Q: What does HSE06 give for YScIn2N4 in I-4m2?
A: The calculated minimum direct band gap is 2.324 eV.

Q: What does HSE06 give for ordered PbS0.5Se0.5 in R-3m, #166?
A: The calculated minimum direct band gap is 0.847 eV.
Experimentally, PbS0.5Se0.5 (alloy, Fm-3m) has a band gap of 0.33 eV (300 K).

Task: estimate the DD-RSH-CAM result for ordered Mg0.75Zn0.25O in Pmmm, #47 (-3% uniaxial strain along [010], other dimensions held).
Answer: calculated minimum direct band gap 7.458 eV

Q: What does M06-SX give for CsP3 in I4/mcm, #140?
A: The calculated minimum direct band gap is 2.152 eV.

Q: What does HSE06+D3(BJ) give for Sc3AsS2Se4 in Cm, #8 (+2.25% uniaxial strain along [010], other dimensions held)?
A: The calculated minimum direct band gap is 1.629 eV, the elastic strain energy is 4.131 meV/atom and the uniaxial stress (+ tensile, − compressive) is 2.667 GPa.

Q: What does HSE06 give for Cd2Zn2SSe3 in Amm2?
A: The calculated minimum direct band gap is 1.835 eV.

Task: estimate the RS-DDH result for CsIrSe2 in P-3m1, #164.
Answer: calculated minimum direct band gap 2.042 eV

Q: What does LDA give for alpha-krypton(II) fluoride in I4/mmm, #139 (at 8 GPa)?
A: The calculated minimum direct band gap is 2.678 eV.

Q: What does r2SCAN+D3(BJ) give for LuH2Br in R-3m, #166?
A: The calculated minimum direct band gap is 2.184 eV.

Q: What does HSE06+D3(BJ) give for stannic sulfide (SnS2) in R-3m, #166 (-0.8% biaxial strain in the (0001) plane)?
A: The calculated minimum direct band gap is 2.542 eV, the elastic strain energy is 1.539 meV/atom and the direction-averaged in-plane stress σ_ip (positive for tension) is -1.435 GPa.
As measured, unstrained SnS2 (P-3m1) has a smallest direct gap of 2.88 eV (optical measurement).

Q: What does HSE06 give for Al2S2Se in Imm2, #44 (on the lattice of Ga2S2Se)?
A: The calculated minimum direct band gap is 2.171 eV.

Task: estimate the r2SCAN result for tetragonal SiS2 in I-42d (-1.5% uniaxial strain along [001]).
Answer: calculated minimum direct band gap 3.713 eV

Task: estimate the DD-r2SCANH result for h-magnesium monoxide.
Answer: calculated minimum direct band gap 6.907 eV
As measured, MgO (cubic, Fm-3m) has a band gap of 7.5 eV.

Task: estimate the evGW@r2SCAN result for chalcopyrite zinc germanium diphosphide in I-42d, #122.
Answer: calculated minimum direct band gap 2.093 eV
Measurements on it find a smallest direct gap of 2.34 eV (300 K, reflectance spectra).

Q: What does QSGW give for aluminum orthoniobate (AlNbO4) in F-43m, #216?
A: The calculated minimum direct band gap is 8.886 eV.

Q: What does SCAN0 give for YScAlN3 in P3m1, #156 (-0.8% uniaxial strain along [1-100])?
A: The calculated minimum direct band gap is 3.636 eV.

Q: What does HSE06 give for yavapaiite-type SrGeP2O8 in C2/m, #12?
A: The calculated minimum direct band gap is 6.642 eV.

Task: estimate the HSE12 result for RbMgTlF4 in I4mm, #107.
Answer: calculated minimum direct band gap 5.709 eV

Q: What does LDA give for AgCNS in C2/c, #15?
A: The calculated minimum direct band gap is 2.373 eV.

Q: What does HSE06 give for NaSbO2 in C2/c?
A: The calculated minimum direct band gap is 2.332 eV.

Task: estimate the PBEsol result for MgCu2GeTe4 in I-42m, #121 (remark: doubtful: the gap is so narrow that the bands may be crossed or inverted).
Answer: calculated minimum direct band gap 0.090 eV

Task: estimate the HISS+SOC result for Au2HgSiS2Se2 in Fmm2, #42 (on the lattice of Ag2HgSiS2Se2).
Answer: calculated minimum direct band gap 0.823 eV

Task: estimate the DD-RSH-CAM result for CB4Cl6O in R3m, #160 (at 1.5 GPa).
Answer: calculated minimum direct band gap 7.170 eV

Q: What does HSE06 give for YTi2TaO8 in I-4m2, #119?
A: The calculated minimum direct band gap is 4.316 eV.